Computed values

Formula; Symmetry; Case; Functional; Remark; Result; lab value
tetragonal calcium disilicide; P42/mnm; -; WC; -; density of states within about 0.2 eV of the Fermi level 0.290 states/eV per atom; -
Cd3BeS2Te2; Pm; +1.5% biaxial strain in the (001) plane, other dimensions held; HSE06 hybrid DFT; -; "calculated smallest direct gap 1.248 eV; hole mass (harmonic mean over directions) 0.313 m_e; energy relative to the unstrained cell 3.806 meV/atom; mean in-plane stress, positive in tension 1.674 GPa"; -
rhombohedral Au2PdSn4; R-3m; -; PET-OMAD-S (machine-learned potential); -; "elastic constant C44 15.68 GPa; Poisson's ratio (Hill average) 0.400; longitudinal speed of sound in a polycrystal 3.227 km/s; transverse speed of sound in a polycrystal 1.317 km/s; elastic Debye temperature 157.2 K"; -
naphthalene (C10H8); -; -; r2SCAN+rVV10; doubtful; hole mass (harmonic mean over directions) 2.278 m_e; -
monoclinic MgAg2SiTeSe3; Cc; -; r2SCAN meta-GGA; -; "density of states within about 0.4 eV of the Fermi level 0.364 states/eV per atom; energy relative to the Cm order with 67% unlike pairs 150.0 meV/atom"; -
CH3Cl; P21/c; at 2 GPa; rev-vdW-DF2; -; lowest optical phonon at the zone centre (negative if imaginary) 49.41 cm⁻¹; -
trigonal NiAgCuAl5; P3m1; -; MACE-MPA-0 (machine-learned potential); -; volume 15.3 Å³ per atom; -
GaSbSe; Cm; -; GLLB-SC; -; calculated smallest direct gap 2.038 eV; -
triclinic C51H33Cl3O4S4; P1; -; rVV10; -; electron effective mass 5.20 electron masses; -
2H-tungsten disulfide; -; +1.2% shear strain between [11-20] and [1-100]; r2SCAN+D3(BJ); -; "hole mass (harmonic mean over directions) 0.643 m_e; energy relative to the unstrained cell 0.801 meV/atom; shear stress 1.190 GPa"; WS2 (single layer, P63/mmc): hole mass 0.4 m_e (monolayer, film, 110 K, ARPES)
rhombohedral Ni5Sn; R32; spins ferromagnetic; r2SCAN meta-GGA; doubtful: it includes the strain energy of another functional's geometry; formation energy -0.01 eV per atom; -
hexagonal ScAgZn4; P63mc; -; HISS; -; density of states within about 0.4 eV of the Fermi level 0.375 states/eV per atom; -
tetragonal germanium diselenide; I-42d; +0.8% biaxial strain in the (001) plane; r2SCAN meta-GGA; -; volume 28.4 Å³ per atom; -
VNi5Cu2; I4/mmm; -1.2% biaxial strain in the (001) plane; MACE-MPA-0 (machine-learned potential); -; volume 11.3 Å³ per atom; -
trigonal SrBa2As2; P-3m1; -; GGA-PBEsol; -; bulk modulus 34 GPa; -
ZrPtAl; P-62m; -1% uniaxial strain along [1-100]; GGA-PBEsol; -; volume 17.4 Å³ per atom; -
Mn5CoNi; R3m; +1% biaxial strain in the (0001) plane; HSE06 hybrid DFT; -; volume 10.3 Å³ per atom; -
Co3RuNi4Si4; P-1; +1% biaxial strain in the (100) plane; DFT-LDA; -; density of states within about 0.4 eV of the Fermi level 0.801 states/eV per atom; -
tetragonal PbHg4S5; I4/mmm; -; r2SCAN meta-GGA; -; volume 22.2 Å³ per atom; -
rhombohedral La2ScTe; R-3m; -; GGA-PBEsol; -; "elastic constant C13 32.80 GPa; elastic constant C33 60.81 GPa; elastic constant C44 28.18 GPa; Poisson's ratio (Hill average) 0.310; longitudinal speed of sound in a polycrystal 3.312 km/s; transverse speed of sound in a polycrystal 1.739 km/s"; -
hexagonal Hf4MgGaN2; P-6m2; -; PET-OMat-S (machine-learned potential); -; lowest optical phonon at the zone centre (negative if imaginary) 43.85 cm⁻¹; -
SrCaPt6Al4; P6/mmm; -; r2SCAN meta-GGA; -; formation energy -1.12 eV per atom; -
hexagonal YHCl2; P63/mmc; +1% uniaxial strain along [1-100], other dimensions held; r2SCAN+D3(BJ); -; electron effective mass 1.71 electron masses; -
HfZrO4; P-4m2; -; AM05; -; electron effective mass 0.82 electron masses; -